Simulation summary

With r2SCAN meta-GGA, we obtain for Be3MgO4 [P63mc, hexagonal] a V/N of 8.0 Å³ per atom.
Calculations on Cs2GeHgO4 [C2, monoclinic] with r2SCANh yield a V/N of 19.8 Å³ per atom.
Calculations on BaF6HgTl2 [R-3, rhombohedral] with DFT (PBEsol) yield a V/N of 20.5 Å³ per atom.
Calculations on BiLi5S4 [Aem2, orthorhombic] with r2SCAN+rVV10 yield a V/N of 18.4 Å³ per atom.
Calculations on tetragonal BiOI [P4/nmm] with r2SCAN+rVV10 yield a V/N of 24.5 Å³ per atom. In experiments on it, the volume is 24.34 Å³/atom (295 K, diffraction).
With r2SCAN meta-GGA, we obtain for CaNb2O6 [Pmc21, orthorhombic] a V/N of 13.0 Å³ per atom. Measurements on CaNb2O6 (Pbcn) find a volume of 12.41 Å³/atom (diffraction).
With r2SCAN+rVV10, we obtain for Be2CsLiO3 [Cm, monoclinic] a V/N of 15.5 Å³ per atom.
With HSEsol, we obtain for CaPo [Fm-3m] a V/N of 34.0 Å³ per atom.